Computed values

Mg8SeTe7 (space group Fmm2), +1.5% biaxial strain in the (100) plane, other dimensions held by r2SCAN+D3(BJ) → electron effective mass 0.21 electron masses
Hg<sub>6</sub>STe<sub>5</sub> (space group P3m1, #156) by DFT (LDA) → volume 31.8 Å³ per atom
CuAl2-type FeGe<sub>2</sub>, +4.5% shear strain between [110] and [001] by AM05+SOC → density of states within about 0.2 eV of the Fermi level 0.517 states/eV per atom, largest spin moment on one atom 1.176 μB, largest orbital moment on one atom, in size 0.037 μB; vs observed: unstrained FeGe2 (tetragonal Al2Cu type, I4/mcm): ordered moment 1.2 μB (for Fe)
Ni<sub>7</sub>Cu<sub>2</sub> (space group C2/m, #12) by DFT-PBEsol → density of states within about 0.2 eV of the Fermi level 1.489 states/eV per atom, spin polarisation near the Fermi level -71.07 %, largest spin moment on one atom 0.544 μB
ScBN<sub>2</sub> (space group P3m1, #156) by r2SCAN+rVV10 (remark: doubtful: the gap is so narrow that the bands may be crossed or inverted) → computed band gap 0.12 eV
Ba2Ag4InSi3 (space group P-4m2) by AM05 → formation energy -0.25 eV per atom
ZnGaAlS<sub>4</sub> (space group I-4, #82), at 0.5 GPa by GLLB-SC → hole mass (harmonic mean over directions) 0.577 m_e
HfVS<sub>2</sub>Se<sub>2</sub> (space group P-3m1, #164), on the lattice of HfTaS2Se2 by r2SCAN+SOC → magnetic moment 0.18 μB per atom
Rh3Pt4 (space group Immm), -2.4% uniaxial strain along [001] by DFT-PBEsol → volume 14.2 Å³ per atom
Sr6SnO8 (space group Fm-3m) by SevenNet-0 (machine-learned potential) → bulk modulus 85 GPa
Co<sub>2</sub>Ir<sub>3</sub>Al<sub>4</sub> (space group Pmmm, #47), spins parallel by DFT-r2SCAN → magnetic moment 0.55 μB per atom
Sr<sub>3</sub>Ag<sub>2</sub>Zn<sub>2</sub>Sb<sub>4</sub> (space group P-3m1, #164) by MACE-MPA-0 (machine-learned potential) → formation energy -0.63 eV per atom
HgMg<sub>6</sub>Te<sub>7</sub> (space group I-4m2, #119) by MACE-MPA-0 (machine-learned potential) → bulk modulus 34 GPa
L12 Fe<sub>3</sub>Pt by DFT (LDA) (remark: doubtful: the cells may differ in a second way, such as a distortion that only some of them made, so their differences needn't come from the stated change) → density of states within about 0.2 eV of the Fermi level 1.306 states/eV per atom
La<sub>2</sub>Te<sub>2</sub>S (space group R-3m, #166) by TASK → electron effective mass 0.69 electron masses
fergusonite YNbO4 (space group C2/c), +3.38% shear strain between [100] and [010] by DFT-PBEsol (remark: doubtful) → electron effective mass 1.34 electron masses